Calculated properties

We ran a Pourbaix diagram (r²SCAN, with tabulated energies of ions and oxides) on RbBiSe2 in R-3m and found that its largest share of its atoms other than O and H that dissolve or leave as gas at pH 7 from −0.7 to 0.7 V is 75 %, its volume of the solids with oxygen that it turns into where it is least stable at pH 7 from −0.7 to 0.7 V, over its own is 0.0 and its largest driving force to decompose in water at pH 7 from −0.7 to 0.7 V is 0.62 eV per atom.
We ran a Pourbaix diagram (r²SCAN+rVV10, with tabulated energies of ions and oxides) on bismuth oxytelluride in I4/mmm, No. 139 and found that its largest share of its atoms other than O and H that dissolve or leave as gas at pH 7 from −0.7 to 0.7 V is 33 %, its volume of the solids with oxygen that it turns into where it is least stable at pH 7 from −0.7 to 0.7 V, over its own is 0.0 and its largest driving force to decompose in water at pH 7 from −0.7 to 0.7 V is 1.01 eV per atom.
We ran a Pourbaix diagram (r²SCAN, with tabulated energies of ions and oxides) on Ir4Zn3Te9 in R3, No. 146 and found that its largest share of its atoms other than O and H that dissolve or leave as gas at pH 7 from −0.7 to 0.7 V is 75 %, its volume of the solids with oxygen that it turns into where it is least stable at pH 7 from −0.7 to 0.7 V, over its own is 0.0 and its largest driving force to decompose in water at pH 7 from −0.7 to 0.7 V is 0.68 eV per atom.
We ran a Pourbaix diagram (r²SCAN, with tabulated energies of ions and oxides) on chalcopyrite copper indium telluride and found that its largest share of its atoms other than O and H that dissolve or leave as gas at pH 7 from −0.7 to 0.7 V is 50 %, its volume of the solids with oxygen that it turns into where it is least stable at pH 7 from −0.7 to 0.7 V, over its own is 0.6 and its largest driving force to decompose in water at pH 7 from −0.7 to 0.7 V is 0.87 eV per atom.
We ran a Pourbaix diagram (r²SCAN+rVV10, with tabulated energies of ions and oxides) on chalcopyrite copper gallium sulfide in I-42d, No. 122 and found that its largest share of its atoms other than O and H that dissolve or leave as gas at pH 7 from −0.7 to 0.7 V is 50 %, its volume of the solids with oxygen that it turns into where it is least stable at pH 7 from −0.7 to 0.7 V, over its own is 0.6 and its largest driving force to decompose in water at pH 7 from −0.7 to 0.7 V is 1.83 eV per atom.
When AgPbAuTeSe in Cmc21 is calculated with a Pourbaix diagram (r²SCAN+rVV10, with tabulated energies of ions and oxides), the largest share of its atoms other than O and H that dissolve or leave as gas at pH 7 from −0.7 to 0.7 V is 40 %, the volume of the solids with oxygen that it turns into where it is least stable at pH 7 from −0.7 to 0.7 V, over its own is 0.0 and the largest driving force to decompose in water at pH 7 from −0.7 to 0.7 V is 0.54 eV per atom.
We ran a Pourbaix diagram (r²SCAN+rVV10, with tabulated energies of ions and oxides) on Th3Bi2O7Se2 in R-3m, No. 166 and found that its largest share of its atoms other than O and H that dissolve or leave as gas at pH 7 from −0.7 to 0.7 V is 29 %, its volume of the solids with oxygen that it turns into where it is least stable at pH 7 from −0.7 to 0.7 V, over its own is 0.5 and its largest driving force to decompose in water at pH 7 from −0.7 to 0.7 V is 0.36 eV per atom.
We ran a Pourbaix diagram (r²SCAN+rVV10, with tabulated energies of ions and oxides) on BaHgSe2 in Amm2 and found that its largest share of its atoms other than O and H that dissolve or leave as gas at pH 7 from −0.7 to 0.7 V is 75 %, its volume of the solids with oxygen that it turns into where it is least stable at pH 7 from −0.7 to 0.7 V, over its own is 0.0 and its largest driving force to decompose in water at pH 7 from −0.7 to 0.7 V is 0.61 eV per atom.